Simulation summary

compound & symmetry & system & method & result & lab value \\
\hline
Ag2ZnSnS3Te & P1 & As substituting for Te, 1 in 4 & r2SCAN meta-GGA & unit-cell parameter a 5.618 Å; unit cell dimension b 5.617 Å; c 7.322 Å; mean distance between the dopant and its 4 nearest neighbours 2.559 Å; per-atom volume change ΔV/V$_{0}$ -1.539 % & - \\
Ga$_{2}$SeS & R3m & - & r2SCAN+D3(BJ) & unit-cell parameter a 3.667 Å; c 23.63 Å; mass density 4.534 g/cc; average distance from each atom to its closest neighbor 2.392 Å; mean layer spacing 7.877 Å & - \\
PbSe$_{2}$ & I4/mcm & P$_{Se}$, 1 in 16 & r2SCAN meta-GGA & unit-cell parameter a 6.437 Å; c 7.846 Å; ⟨d$_{NN}$⟩ at the dopant site 2.266 Å; per-atom volume change ΔV/V$_{0}$ -0.708 % & - \\
CaMg5Ag2 & Immm & - & r2SCAN meta-GGA & unit-cell parameter a 3.828 Å; unit cell dimension b 8.726 Å; c 11.00 Å; mass density 3.411 g/cc; average distance from each atom to its closest neighbor 2.878 Å; minimum interatomic distance 2.816 Å & - \\
Sr2AgGe2 & C2/m & - & r2SCAN meta-GGA & unit-cell parameter a 11.50 Å; unit cell dimension b 4.615 Å; c 11.46 Å; mass density 5.315 g/cc; average distance from each atom to its closest neighbor 2.858 Å; interaxial angle β in the conventional cell 118.3 degrees & - \\
Sn3SbBi3 & P-1 & - & DFT (PBEsol) & unit-cell parameter a 6.971 Å; unit cell dimension b 7.026 Å; c 9.275 Å & - \\
Ta$_{2}$WMoS$_{8}$ & P3m1 & As$_{S}$ (site 6 of 8), 1 in 32 & r2SCAN+D3(BJ) & unit-cell parameter a 3.254 Å; c 24.54 Å; mean distance between the dopant and its 3 nearest neighbours 2.542 Å; per-atom volume change ΔV/V$_{0}$ 0.338 % & - \\
orthorhombic SrCuO$_{2}$ & - & As$_{O}$ (3-fold site), 1 in 16 & r2SCAN meta-GGA & unit-cell parameter a 3.649 Å; unit cell dimension b 16.36 Å; c 3.929 Å; mean distance between the dopant and its 3 nearest neighbours 2.291 Å; per-atom volume change ΔV/V$_{0}$ 2.619 % & - \\
Ti$_{2}$PS$_{2}$ & R$\bar{3}$m & Hf$_{Ti}$, 1 in 14 & r2SCAN+D3(BJ) & unit-cell parameter a 3.454 Å; c 25.75 Å; mean distance between the dopant and its 6 nearest neighbours 2.528 Å; per-atom volume change ΔV/V$_{0}$ 1.352 % & - \\
Ti$_{4}$Mo$_{3}$ & Cm & - & r2SCAN meta-GGA & unit-cell parameter a 10.04 Å; unit cell dimension b 3.172 Å; c 7.190 Å; mass density 7.038 g/cc; average distance from each atom to its closest neighbor 2.653 Å; interaxial angle β in the conventional cell 98.95 degrees & - \\
K$_{4}$PdP$_{2}$S$_{8}$ & P$\bar{1}$ & - & r2SCAN meta-GGA & unit-cell parameter a 6.419 Å; unit cell dimension b 6.903 Å; c 9.043 Å & a = 6.38, b = 6.897, c = 8.999 Å (on the paper's own axes) \\
ScWF$_{6}$ & Fm$\bar{3}$m & - & r2SCAN meta-GGA & unit-cell parameter a 8.119 Å & - \\